DFT results

compound & space group & system & theory & remark & result & experiment \\
\hline
NiO8I2 & - & 2D sheet & PBE & - & magnetic moment 0.18 μB per atom & - \\
Hf4C3N & Cmmm & uniaxially strained by +3% along [100] & PET-OMAD-S (machine-learned potential) & - & energy relative to the unstrained cell 12.37 meV/atom; uniaxial stress, positive in tension 11.03 GPa & - \\
Ge2BiGaS5 & P3m1 & P = 1.5 GPa & HSE06 & - & theoretical smallest direct gap 0.853 eV & - \\
güggenite (Cu2MgO3) & - & +3% equibiaxial strain in (001), other strain components zero & PBE & - & density of states within about 0.4 eV of the Fermi level 0.372 states/eV per atom & - \\
LiInBr4 & Cmmm & - & PBE+D3(BJ) & without LO-TO splitting & highest zone-center phonon 293 cm⁻¹ & - \\
Co3SrCs4F12 & P1 & - & PBE+U & - & lattice constant a 6.441 Å; lattice constant b 6.441 Å; lattice constant c 11.09 Å & - \\
BiOI & - & 2D sheet, uniaxial ε = +1% along the shortest lattice translation & RPBE & - & ionization energy 6.14 eV & - \\
MoSnO4 & Cmmm & (001) plane strained biaxially by +1.5% & MACE-MPA-0 (machine-learned potential) & - & energy relative to the unstrained cell 3.747 meV/atom; mean in-plane stress, positive in tension 3.147 GPa & - \\
Ni2PtFe9 & P4/mmm & - & MACE-MPA-0 (machine-learned potential) & - & shear modulus (Hill average) 64.99 GPa; Young's modulus (Hill average) 175.2 GPa; elastic constant C11 307.6 GPa; elastic constant C12 80.19 GPa; elastic constant C13 183.0 GPa; elastic constant C33 221.5 GPa & - \\
NiCuCl4 & Cmmm & at the lattice parameters of CuFeCl4 & PBEsol & - & density of states within about 0.2 eV of the Fermi level 0.578 states/eV per atom; spin polarisation near the Fermi level 66.63 %; largest spin moment on one atom 1.117 μB & - \\
In4S5Se & C2 & uniaxially strained by +1% along [100] & PW91 & - & theoretical smallest direct gap 0.468 eV & - \\
GaInP2 & P3m1 & - & GFN1-xTB (tight binding) & - & volume 24.1 Å³ per atom & - \\
Ta2Si3C5 & I-4m2 & - & PBE & - & density of states within about 0.2 eV of the Fermi level 0.424 states/eV per atom & - \\
Ag6STeBr2 & C2 & - & PBE & - & formation energy -0.18 eV per atom & - \\
Sn2AsF & Pmn21 & - & PBE0@PBE & - & theoretical smallest direct gap 1.708 eV & - \\
Sc3InN4 & Pm-3m & -0.8% biaxial strain in the (001) plane & WC & - & hole mass (harmonic mean over directions) 0.530 m_e; energy relative to the unstrained cell 2.060 meV/atom; mean in-plane stress, positive in tension -3.505 GPa & - \\
ferrite (Fe) & - & body-centred cubic before optimization & revPBE & - & theoretical band gap 0.00 eV & band gap = 0 eV (a metal, no gap) \\
TaZr3Si3Ge & Pmm2 & - & PBEsol & - & volume 17.3 Å³ per atom & - \\
AlCu & P4/mmm & -2% biaxial strain in the (110) plane & PET-OMAD-S (machine-learned potential) & doubtful: it relaxed to a cell whose proportions differ from the given one's by over 8%; without LO-TO splitting & highest zone-center phonon 279 cm⁻¹ & - \\
AuTe2I & Pmma & (010) plane strained biaxially by +3% & r2SCAN & doubtful & density of states within about 0.2 eV of the Fermi level 0.143 states/eV per atom & - \\
SnSi2C3 & Imm2 & - & PBEsol & - & theoretical smallest direct gap 1.111 eV & - \\
AlTi & P-6m2 & (11-20) plane strained biaxially by -0.8% & LDA & - & theoretical band gap 0.00 eV & unstrained AlTi (P4/mmm): band gap = 0 eV (metallic, no gap) \\
SiGe & C2/c & - & PBEsol & - & volume 21.3 Å³ per atom & - \\
GeV2C2Sn & P3m1 & - & MACE-MPA-0 (machine-learned potential) & - & shear modulus (Hill average) 26.82 GPa; Young's modulus (Hill average) 74.15 GPa; elastic constant C11 156.5 GPa; elastic constant C12 105.3 GPa; elastic constant C13 80.72 GPa; elastic constant C33 119.2 GPa & - \\